DFT results

Calculations on Mg$_{2}$PdZn (space group P4/mmm) with DFT (PBEsol) yield a bulk modulus B of 77 GPa.
With PET-MAD-S 1.6 (machine-learned potential), we obtain for ScGaAl2N4 (space group P2/m) a bulk modulus B of 243 GPa.
With MACE-MPA-0+D3(BJ) (machine-learned potential), we obtain for ordered Hg$_{0.5}$Zn$_{0.5}$Se (space group R3m) a bulk modulus B of 53 GPa.
Calculations on ordered Ga$_{0.5}$Al$_{0.5}$P (space group R3m) with PET-MAD-S 1.6 (machine-learned potential) yield a bulk modulus B of 80 GPa.
Measurements on WN (P-6m2) find a bulk modulus of 342 GPa (powder, hydrostatic volume compression). With DFT (r2SCAN), we obtain for delta-WN (space group P-6m2) a bulk modulus B of 401 GPa.
In the lab, Ni3Al (Pm-3m) shows a bulk modulus of 174 GPa. Calculations on gamma′-Ni$_{3}$Al (space group Pm$\bar{3}$m) with DFT (PBEsol) yield a bulk modulus B of 203 GPa.
Calculations on Co$_{2}$PGe (space group P$\bar{6}$m2) with PET-OMat-S (machine-learned potential) yield a bulk modulus B of 167 GPa.
With PBE+D3(BJ), we obtain for NbReS$_{4}$ (space group P$\bar{6}$m2) a bulk modulus B of 43 GPa.
With PET-OMat-S (machine-learned potential), we obtain for TiNiAl$_{2}$ (space group Pmc2$_{1}$) a bulk modulus B of 121 GPa.
With SevenNet-0 (machine-learned potential), we obtain for Li$_{2}$VCoS$_{4}$ (space group C2/m) a bulk modulus B of 54 GPa.
With DFT (PBEsol), we obtain for NaMg$_{4}$LaSb$_{4}$ (space group P2/m) a bulk modulus B of 41 GPa.
With MACE-MPA-0 (machine-learned potential), we obtain for Ba$_{2}$NbZrO$_{6}$ (space group P4/mmm) a bulk modulus B of 151 GPa.